* CuLaOSe (space group P4/nmm, #129), +2% isotropic strain within the (001) plane: r²SCANh calculated band gap 2.60 eV [experimental value: unstrained CuLaOSe (P4/nmm): band gap = 2.82 eV]
* GaIn3Se4 (space group P3m1, #156), ε_[0001] = +1%, uniaxial: GW (G₀W₀@PBE) calculated band gap 1.09 eV
* NbCu3Se2S2 (space group Cmm2, #35), +0.5% isotropic strain within the (001) plane: HSE calculated band gap 2.37 eV
* NiO (space group R-3m, #166): WC calculated band gap 0.81 eV [experimental value: band gap = 4.0 eV (powder, O K-edge x-ray emission and absorption)]
* BN (space group F-43m, #216): LDA (VWN) calculated band gap 4.35 eV [experimental value: band gap = 6.0 eV (cubic (zincblende), indirect)]
* GeSiO4 (space group I-4, #82), with the lattice vectors of SnSiO4: HSE06@PBE calculated band gap 6.24 eV
* rock salt NaF (space group Fm-3m, #225): PBE0@PBE calculated band gap 9.27 eV [experimental value: band gap = 11.5 eV (approximate value)]
* L10 GaTi (space group P4/mmm, #123), +1.2% isotropic strain within the (001) plane: r²SCAN calculated band gap 0.00 eV